## K₄CdSF₄ (space group I4/mmm), (112)-oriented surface
DFT-r2SCAN results
remark: perhaps lowered by a distortion
γ_surf: 0.27 J/m2

## NbFeB₂ (space group Pnma), double counting: fixed, bands: pbesol, kelvin: 600
PBEsol+DMFT at 600 K with a fixed double counting results
magnetic-ion contribution to the states at the poorer edge of the DMFT gap (0 if there is no gap or a wide band sets it): 0.00 %

## Gd₄PdO₇ (space group C2/m)
DFT-r2SCAN results
shear modulus of elasticity: 57 GPa
Young's modulus E: 151 GPa

## TlFeTe₂ (space group C2/m)
r²SCAN+rVV10 results
V/N: 30.7 Å³ per atom

## AlIrO₃ (space group P2₁/c)
DFT-r2SCAN results
remark: the magnetic order is undecided
net magnetization: 0.00 μB per atom

## Li6MnO4 (space group Pnma)
r²SCAN+U results
shear modulus of elasticity: 49 GPa
Young's modulus E: 125 GPa

## barium diiodide (space group Fm3̄m)
DFT-HSE06 results
calculated band gap: 4.51 eV

## BaTaCu₂As₃ (space group P222₁)
DFT-r2SCAN results
E_form: -0.60 eV atom⁻¹

## YAg₂ScO₄ (space group P3̄m1)
DFT-r2SCAN results
V/N: 15.2 Å³ per atom

## IrZnGa (space group C2/c), start: HSE06
G0W0@HSE06 with spin-orbit coupling results
class margin from G₀W₀ quasiparticle energies: 1.31 eV
E_inv (G0W0, negative for inverted bands): 1.31 eV
persistent inversion energy in the single-shot GW approximation: 1.31 eV

## CdAl₃Sb₅ (space group P2₁)
r²SCAN+rVV10 results
calculated density: 4.75 g/cm3
decomposition energy (negative if stable): 31 meV atom⁻¹
energy of cohesion: 3.09 eV atom⁻¹

## AlTiTaN4 (space group I4/mmm)
DFT-r2SCAN results
calculated density: 7.14 g/cm3
decomposition energy (negative if stable): 284 meV atom⁻¹
energy of cohesion: 6.29 eV atom⁻¹
total density of states (TDOS) at EF: 0.25 per eV per atom

## cobaltosic oxide (space group Fd3̄m)
r²SCAN+U fit to orders, Monte Carlo results
Néel point from a spin-model fit to magnetic orders: 29 K
experimental value: Néel temperature = 30 K

## Ag2TaNbTe5 (space group P-1)
r²SCAN+rVV10 results
calculated density: 7.91 g/cm3
decomposition energy (negative if stable): 42 meV atom⁻¹
energy of cohesion: 4.09 eV atom⁻¹
total density of states (TDOS) at EF: 0.38 per eV per atom

## Sr₂Cu₂IrO₅ (space group Pnnm)
DFT-r2SCAN results
maximum magnetic moment on an individual atom: 0.67 μB
saturation magnetization: 0.00 T
absolute DOS spin polarization at EF: 0.00 %
magnetic energy difference ΔE = E_other − EFM (lowest-energy other order): -20 meV per magnetic atom

## CdAlSiAs₃ (space group I4̄2d)
DFT-HSE06 results
net magnetization: 0.00 μB per atom

## YMoAlC (space group P2/c)
DFT-r2SCAN results
calculated density: 5.66 g/cm3
decomposition energy (negative if stable): 48 meV atom⁻¹
energy of cohesion: 5.66 eV atom⁻¹
total density of states (TDOS) at EF: 0.57 per eV per atom

## manganese silicon nitride (space group Pna2₁)
DFT-r2SCAN results
incompressibility: 193 GPa

## CoPt₂ (space group I4₁/amd)
DFT-r2SCAN results
E_form: -0.13 eV atom⁻¹

## SrMo₆Se₆ (space group P6̄)
DFT-HSE06 results
calculated minimum direct energy gap: 0.47 eV

## Ni₃IrO₅ (space group C2/m)
r²SCAN+U results
calculated band gap: 0.40 eV

## NaLiS (space group P4/nmm)
r²SCAN+rVV10 results
calculated density: 1.82 g/cm3
decomposition energy (negative if stable): 51 meV atom⁻¹
energy of cohesion: 3.30 eV atom⁻¹

## tetragonal sodium tetrathioantimonate
DFT-HSE06 results
calculated minimum direct energy gap: 3.17 eV
calculated Eg (with SOC): 3.16 eV
calculated density: 2.80 g/cm3
decomposition energy (negative if stable): -10 meV atom⁻¹

## BaCr₂RuO₆ (space group Cmcm)
r²SCAN+U results
remark: the magnetic order is undecided
maximum magnetic moment on an individual atom: 2.40 μB
saturation magnetization: 0.33 T
magnetic energy difference ΔE = E_other − EFM (lowest-energy other order): -40 meV per magnetic atom